| Compound | Symmetry | Case | Functional | Remark | ω$_{max}$(Γ) [cm^-1] | experiment |
|---|---|---|---|---|---|---|
| double perovskite Ba$_2$LuNbO$_6$ | - | - | MACE-MPA-0+D3(BJ) (machine-learned potential) | without LO-TO splitting | 797 | - |
| SnF4 | I-43m | - | PET-OMat-S+D3(BJ) (machine-learned potential) | without LO-TO splitting | 584 | - |
| B1 Nb1 O4 | F$\bar{4}$3m | +2% biaxial strain in the (001) plane | DFT (r2SCAN) | without LO-TO splitting | 1115 | - |
| zinc-blende aluminum antimonide | - | +2% uniaxial strain along [110] | PBEsol+D3(BJ) | without LO-TO splitting | 329 | unstrained AlSb (F-43m): highest zone-centre phonon = 319 cm⁻¹ (infrared reststrahlen reflectivity) |
| F6 In1 Na2 Tl1 | R3 | +1.5% shear strain between [0001] and [11-20] | DFT (PBEsol) | without LO-TO splitting | 456 | - |
| Cu2 O2 Sr1 | I4$_1$/amd | - | SevenNet-l3i5 (machine-learned potential) | without LO-TO splitting | 585 | - |
| thorium nitride bromide (ThNBr) | P4/nmm | -1.5% biaxial strain in the (001) plane, other dimensions held | DFT (r2SCAN) | without LO-TO splitting | 596 | - |
| L12 TiRh$_3$ | - | +1.5% uniaxial strain along [111] | hybrid DFT (HSE06) | without LO-TO splitting | 241 | - |
| Mg2GeSiAs4 | I-42m | - | DFT (r2SCAN) | without LO-TO splitting | 399 | - |
| Br2 Cl1 Si1 | C2/m | - | DFT-LDA | without LO-TO splitting | 591 | - |
| Ga2 In3 P3 Sb2 | R3m | +2% uniaxial strain along [1-100] | DFT (r2SCAN) | without LO-TO splitting | 352 | - |
| O4 Sr2 Ta1 | I4/mmm | at 2 GPa | MACE-MPA-0 (machine-learned potential) | without LO-TO splitting | 595 | - |
| Cu1 I2 Rb3 | Immm | on the lattice of Rb3AuI2 | DFT (PBEsol) | without LO-TO splitting | 85 | - |
| I2 Sr2 Te1 | P$\bar{3}$m1 | +2% biaxial strain in the (0001) plane, other dimensions held | HSE06+D3 | without LO-TO splitting | 144 | - |
| Co5 Nb1 | F$\bar{4}$3m | at 6 GPa | hybrid DFT (HSE06) | doubtful: the run may have ended in a false, metastable or unconverged electronic or spin state; without LO-TO splitting | 463 | - |
| S2 Se1 Sr3 | P$\bar{3}$m1 | - | DFT (r2SCAN) | without LO-TO splitting | 259 | - |